TaV2C2 (R-3m), (01-18) surface / r²SCAN / surface energy σ: 2.3 J m⁻²
Li15W4O20 (No. 2), (010) surface, on: anion / r2SCAN+U / H adsorption energy at an anion site: -2.63 eV
Y3MoO6 (No. 148) / r2SCAN+U / bulk modulus B0: 159 GPa
CrB-type YSi, (010) surface / r²SCAN / surface energy σ: 1.1 J m⁻²
rock salt LaP / HSE / atomic volume: 28 A^3/atom [expt.: volume 27.18 Å³/atom (diffraction)]
RbKCuTaSe4 (F222) / r2SCAN+rVV10 / net magnetic moment μ: 0.0 μB/atom
CsRbNi9In11 (No. 164) / r2SCAN+rVV10 / bulk modulus B0: 43 GPa
LaCuMgS3 (No. 63) / r²SCAN / electronic contribution to the dielectric constant from r2SCAN: 7.31
B5AsP4 (C2221) / r2SCAN+rVV10 / bulk modulus B0: 166 GPa
Ba2AcAlO5 (No. 140), (102) surface / r²SCAN (remark: perhaps lowered by a distortion) / surface energy σ: 0.7 J m⁻²
infinite-layer LaNiO2, (001) surface / RPBE / ΔE_H (RPBE): -0.17 eV / ΔE_CO* (RPBE): -0.78 eV / RPBE adsorption energy difference ΔE_H − ΔE_CO: 0.60 eV
Zr4Pb3C2 (No. 156) / r²SCAN / heat of formation: -0.6 eV per atom